Calculated properties

LDA run on Ti6CoPd in Pm-3 finished: volume per atom = 14.5 A^3/atom
PET-OMat-S (machine-learned potential) run on RbCrVCl6 in P312 finished: volume per atom = 28.7 A^3/atom
r2SCAN+D3(BJ) run on C4H10N2O2 in Pnma finished: volume per atom = 9.3 A^3/atom; vs experiment: volume = 10.03 Å³/atom (293 K, diffraction)
PET-MAD-S 1.6+D3(BJ) (machine-learned potential) run on C5H4N2O3S2 in P-1 finished: volume per atom = 10.9 A^3/atom; vs experiment: volume = 11.38 Å³/atom (293 K, diffraction)
LDA run on Sr2SOCl2 in C2 finished: volume per atom = 23.1 A^3/atom
HSE06+D3 run on Ga4Se3S in Cm, Cm order with 50% unlike pairs finished: volume per atom = 24.2 A^3/atom
PET-OMat-S (machine-learned potential) run on FeIn3 in P42/mnm finished: volume per atom = 21.2 A^3/atom
optPBE-vdW run on Bi4SeS in P-3m1 finished: volume per atom = 31.5 A^3/atom
r2SCAN run on VAu2Ag6 in C2/m (remark: not the ground state) finished: volume per atom = 17.2 A^3/atom
r2SCAN+D3(BJ) run on SbS in P-3m1 finished: volume per atom = 25.6 A^3/atom
PET-OMat-S (machine-learned potential) run on LaYIr2Zn in Pmmn, at 6 GPa finished: volume per atom = 20.2 A^3/atom
MACE-MPA-0 (machine-learned potential) run on CsCrTe2 in R3m, at 1 GPa finished: volume per atom = 32.6 A^3/atom
HSE06 run on InGa2BSb4 in R3m, at 1 GPa finished: volume per atom = 27.1 A^3/atom
SevenNet-0 (machine-learned potential) run on CaMnAs2 in I4/mmm, at 1.5 GPa finished: volume per atom = 19.1 A^3/atom
MS2 run on BaAg2 in P6/mmm finished: volume per atom = 29.4 A^3/atom; vs experiment: BaAg2 (Imma): volume = 27.99 Å³/atom (293 K, diffraction)
PBEsol run on AgPSe in Pnma, -1.6% biaxial strain in the (001) plane finished: volume per atom = 21.7 A^3/atom